DFT results

FrK2Ag3P2 (R-3m) was studied in r2SCAN+rVV10 shifted to the HSE06 gap, where its RI (long-wavelength limit) equals 2.73, its high-frequency relative permittivity equals 7.44, its real refractive index (589 nm) equals 3.38, its birefringence Δn at long wavelengths equals 0.125, its birefringence value (Δn) at λ = 589 nm equals 0.439 and its direct-transition absorption onset at α = 1 × 10⁴ cm⁻¹ equals 1.62 eV.
C14H20N2O2 (P21/c) was studied in r2SCAN+rVV10 shifted to the HSE06 gap, where its RI (long-wavelength limit) equals 1.73, its high-frequency relative permittivity equals 2.99, its real refractive index (589 nm) equals 1.77, its birefringence Δn at long wavelengths equals 0.154, its birefringence value (Δn) at λ = 589 nm equals 0.183 and its Abbe value equals 24.
FePdBr5 (C2/c) was studied in r2SCAN+U+rVV10 shifted to the HSE06 gap, where its RI (long-wavelength limit) equals 2.35, its high-frequency relative permittivity equals 5.55, its real refractive index (589 nm) equals 2.99, its birefringence Δn at long wavelengths equals 0.390, its birefringence value (Δn) at λ = 589 nm equals 0.991 and its direct-transition absorption onset at α = 1 × 10⁴ cm⁻¹ equals 1.78 eV.
Within r2SCAN shifted to the HSE06 gap, PdTiTeO6 (P-31c) is found to have a RI (long-wavelength limit) of 2.27, a high-frequency relative permittivity of 5.15, a real refractive index (589 nm) of 2.40, a birefringence Δn at long wavelengths of 0.077, a birefringence value (Δn) at λ = 589 nm of 0.063 and an Abbe value of 11.
Pm6IrO12 (R-3) was studied in r2SCAN shifted to the HSE06 gap, where its RI (long-wavelength limit) equals 2.23, its high-frequency relative permittivity equals 4.95, its real refractive index (589 nm) equals 2.52, its birefringence Δn at long wavelengths equals 0.046, its birefringence value (Δn) at λ = 589 nm equals 0.045 and its direct-transition absorption onset at α = 1 × 10⁴ cm⁻¹ equals 2.23 eV.
LiEuP4O12 (C2/c) was studied in r2SCAN shifted to the HSE06 gap, where its RI (long-wavelength limit) equals 1.58, its high-frequency relative permittivity equals 2.50, its real refractive index (589 nm) equals 1.60, its birefringence Δn at long wavelengths equals 0.044, its birefringence value (Δn) at λ = 589 nm equals 0.050 and its Abbe value equals 50.
TlSr2MnO5 (P4/mmm) was studied in r2SCAN+U shifted to the HSE06 gap, where its RI (long-wavelength limit) equals 2.32, its high-frequency relative permittivity equals 5.37, its real refractive index (589 nm) equals 2.52, its birefringence Δn at long wavelengths equals 0.257, its birefringence value (Δn) at λ = 589 nm equals 0.404 and its direct-transition absorption onset at α = 1 × 10⁴ cm⁻¹ equals 2.99 eV.
RbCu2(CN)3·H2O (P21/c) was studied in r2SCAN+rVV10 shifted to the HSE06 gap, where its RI (long-wavelength limit) equals 1.81, its high-frequency relative permittivity equals 3.26, its real refractive index (589 nm) equals 1.86, its birefringence Δn at long wavelengths equals 0.224, its birefringence value (Δn) at λ = 589 nm equals 0.243 and its Abbe value equals 19.
PbMgMn2Cl8 (P2/m) was studied in r2SCAN+U+rVV10 shifted to the HSE06 gap, where its RI (long-wavelength limit) equals 1.89, its high-frequency relative permittivity equals 3.57, its real refractive index (589 nm) equals 1.93, its birefringence Δn at long wavelengths equals 0.043, its birefringence value (Δn) at λ = 589 nm equals 0.046 and its Abbe value equals 30.
Ni4TiGeO8 (F-43m) was studied in r2SCAN+U shifted to the HSE06 gap, where its RI (long-wavelength limit) equals 2.07, its high-frequency relative permittivity equals 4.27, its real refractive index (589 nm) equals 2.12, its Abbe value equals 29, its direct-transition absorption onset at α = 1 × 10⁴ cm⁻¹ equals 4.57 eV and its theoretical absorption onset relative to the band gap equals 0.39 eV.
K2PbPuCl8 (Pmmm) was studied in r2SCAN+rVV10 shifted to the HSE06 gap, where its RI (long-wavelength limit) equals 1.96, its high-frequency relative permittivity equals 3.83, its real refractive index (589 nm) equals 2.11, its birefringence Δn at long wavelengths equals 0.076, its birefringence value (Δn) at λ = 589 nm equals 0.068 and its direct-transition absorption onset at α = 1 × 10⁴ cm⁻¹ equals 1.62 eV.
CaNb2N4 (Cmcm) was studied in r2SCAN shifted to the HSE06 gap, where its RI (long-wavelength limit) equals 3.30, its high-frequency relative permittivity equals 10.9, its real refractive index (589 nm) equals 4.00, its birefringence Δn at long wavelengths equals 0.489, its birefringence value (Δn) at λ = 589 nm equals 1.285 and its direct-transition absorption onset at α = 1 × 10⁴ cm⁻¹ equals 1.64 eV.
Within r2SCAN+U shifted to the HSE06 gap, AgMn2PaO6 (R3) is found to have a RI (long-wavelength limit) of 2.71, a high-frequency relative permittivity of 7.33, a real refractive index (589 nm) of 3.34, a birefringence Δn at long wavelengths of 0.145, a birefringence value (Δn) at λ = 589 nm of 0.502 and a direct-transition absorption onset at α = 1 × 10⁴ cm⁻¹ of 1.90 eV.
Within r2SCAN shifted to the HSE06 gap, Ba4B8TeO19 (Cc) is found to have a RI (long-wavelength limit) of 1.75, a high-frequency relative permittivity of 3.05, a real refractive index (589 nm) of 1.76, a birefringence Δn at long wavelengths of 0.038, a birefringence value (Δn) at λ = 589 nm of 0.039 and an Abbe value of 65.
Within r2SCAN+U shifted to the HSE06 gap, Ca2V3O8 (P63) is found to have a RI (long-wavelength limit) of 2.09, a high-frequency relative permittivity of 4.37, a real refractive index (589 nm) of 2.17, a birefringence Δn at long wavelengths of 0.182, a birefringence value (Δn) at λ = 589 nm of 0.218 and an Abbe value of 18.
Cs2CePm2Se6 (C2/m) was studied in r2SCAN+rVV10 shifted to the HSE06 gap, where its RI (long-wavelength limit) equals 2.28, its high-frequency relative permittivity equals 5.21, its real refractive index (589 nm) equals 2.57, its birefringence Δn at long wavelengths equals 0.212, its birefringence value (Δn) at λ = 589 nm equals 0.428 and its direct-transition absorption onset at α = 1 × 10⁴ cm⁻¹ equals 2.31 eV.
Within r2SCAN shifted to the HSE06 gap, AuGaO2 (R-3m) is found to have a RI (long-wavelength limit) of 2.55, a high-frequency relative permittivity of 6.50, a real refractive index (589 nm) of 2.75, a birefringence Δn at long wavelengths of 0.396, a birefringence value (Δn) at λ = 589 nm of 0.573 and a direct-transition absorption onset at α = 1 × 10⁴ cm⁻¹ of 3.21 eV.
Within r2SCAN+U+rVV10 shifted to the HSE06 gap, Co3MnO8 (R-3m) is found to have a RI (long-wavelength limit) of 2.77, a high-frequency relative permittivity of 7.67, a real refractive index (589 nm) of 3.10, a birefringence Δn at long wavelengths of 0.658, a birefringence value (Δn) at λ = 589 nm of 0.823 and a direct-transition absorption onset at α = 1 × 10⁴ cm⁻¹ of 2.54 eV.
Within r2SCAN shifted to the HSE06 gap, Ag10Ge4O13 (P-1) is found to have a RI (long-wavelength limit) of 2.22, a high-frequency relative permittivity of 4.91, a real refractive index (589 nm) of 2.39, a birefringence Δn at long wavelengths of 0.037, a birefringence value (Δn) at λ = 589 nm of 0.044 and a direct-transition absorption onset at α = 1 × 10⁴ cm⁻¹ of 1.63 eV.
C8H14N6S2Zn (P-1) was studied in r2SCAN+rVV10 shifted to the HSE06 gap, where its RI (long-wavelength limit) equals 1.96, its high-frequency relative permittivity equals 3.84, its real refractive index (589 nm) equals 2.19, its birefringence Δn at long wavelengths equals 0.591, its birefringence value (Δn) at λ = 589 nm equals 1.019 and its direct-transition absorption onset at α = 1 × 10⁴ cm⁻¹ equals 2.66 eV.
Within r2SCAN+U shifted to the HSE06 gap, SrZnCr(PO4)2 (P-1) is found to have a RI (long-wavelength limit) of 1.72, a high-frequency relative permittivity of 2.97, a real refractive index (589 nm) of 1.74, a birefringence Δn at long wavelengths of 0.028, a birefringence value (Δn) at λ = 589 nm of 0.030 and an Abbe value of 54.
LiCaBrCl2 (P21/m) was studied in r2SCAN+rVV10 shifted to the HSE06 gap, where its RI (long-wavelength limit) equals 1.69, its high-frequency relative permittivity equals 2.85, its real refractive index (589 nm) equals 1.71, its birefringence Δn at long wavelengths equals 0.006, its birefringence value (Δn) at λ = 589 nm equals 0.006 and its Abbe value equals 42.
Pa2I8Cl (C2/m) was studied in r2SCAN+rVV10 shifted to the HSE06 gap, where its RI (long-wavelength limit) equals 2.33, its high-frequency relative permittivity equals 5.42, its real refractive index (589 nm) equals 2.31, its birefringence Δn at long wavelengths equals 0.653, its birefringence value (Δn) at λ = 589 nm equals 0.555 and its direct-transition absorption onset at α = 1 × 10⁴ cm⁻¹ equals 0.77 eV.
MoH5C9O3F3 (P1) was studied in r2SCAN+rVV10 shifted to the HSE06 gap, where its RI (long-wavelength limit) equals 1.85, its high-frequency relative permittivity equals 3.42, its real refractive index (589 nm) equals 1.91, its birefringence Δn at long wavelengths equals 0.158, its birefringence value (Δn) at λ = 589 nm equals 0.193 and its Abbe value equals 19.
C16H13Cl2P (P-1) was studied in r2SCAN+rVV10 shifted to the HSE06 gap, where its RI (long-wavelength limit) equals 1.94, its high-frequency relative permittivity equals 3.76, its real refractive index (589 nm) equals 2.08, its birefringence Δn at long wavelengths equals 0.631, its birefringence value (Δn) at λ = 589 nm equals 0.877 and its direct-transition absorption onset at α = 1 × 10⁴ cm⁻¹ equals 3.01 eV.
N (R-3c) was studied in r2SCAN+rVV10 shifted to the HSE06 gap, where its RI (long-wavelength limit) equals 1.36, its high-frequency relative permittivity equals 1.84, its real refractive index (589 nm) equals 1.36, its birefringence Δn at long wavelengths equals 0.060, its birefringence value (Δn) at λ = 589 nm equals 0.062 and its Abbe value equals 80. Experiment gives N2 (Pa-3) an electronic permittivity of 1.51 (11 K, THz pulsed spectroscopy and FTIR). Experiment gives N2 (solid) a refractive index of 1.22 (4 K).
C2H12F6N6Zr (P-1) was studied in r2SCAN+rVV10 shifted to the HSE06 gap, where its RI (long-wavelength limit) equals 1.54, its high-frequency relative permittivity equals 2.38, its real refractive index (589 nm) equals 1.56, its birefringence Δn at long wavelengths equals 0.137, its birefringence value (Δn) at λ = 589 nm equals 0.144 and its Abbe value equals 59.
Within r2SCAN+rVV10 shifted to the HSE06 gap, AlGeBr5 (Cc) is found to have a RI (long-wavelength limit) of 1.96, a high-frequency relative permittivity of 3.86, a real refractive index (589 nm) of 2.05, a birefringence Δn at long wavelengths of 0.065, a birefringence value (Δn) at λ = 589 nm of 0.096 and an Abbe value of 16.
Within r2SCAN shifted to the HSE06 gap + SOC, RbAg2BiBr6 (R3) is found to have a RI (long-wavelength limit) of 2.13, a high-frequency relative permittivity of 4.52, a real refractive index (589 nm) of 2.29, a birefringence Δn at long wavelengths of 0.017, a birefringence value (Δn) at λ = 589 nm of 0.029 and a direct-transition absorption onset at α = 1 × 10⁴ cm⁻¹ of 2.50 eV.
Within r2SCAN+rVV10 shifted to the HSE06 gap, Cs2US2F2 (C2/m) is found to have a RI (long-wavelength limit) of 1.87, a high-frequency relative permittivity of 3.49, a real refractive index (589 nm) of 1.92, a birefringence Δn at long wavelengths of 0.269, a birefringence value (Δn) at λ = 589 nm of 0.326 and an Abbe value of 21.
Within r2SCAN+rVV10 shifted to the HSE06 gap, YbAtF (P4/nmm) is found to have a RI (long-wavelength limit) of 2.06, a high-frequency relative permittivity of 4.25, a real refractive index (589 nm) of 2.14, a birefringence Δn at long wavelengths of 0.111, a birefringence value (Δn) at λ = 589 nm of 0.128 and a direct-transition absorption onset at α = 1 × 10⁴ cm⁻¹ of 3.25 eV.
Within r2SCAN shifted to the HSE06 gap, cubic PbHfO3 is found to have a RI (long-wavelength limit) of 2.38, a high-frequency relative permittivity of 5.66, a real refractive index (589 nm) of 2.48, an Abbe value of 19, a direct-transition absorption onset at α = 1 × 10⁴ cm⁻¹ of 3.52 eV and a theoretical absorption onset relative to the band gap of 0.01 eV.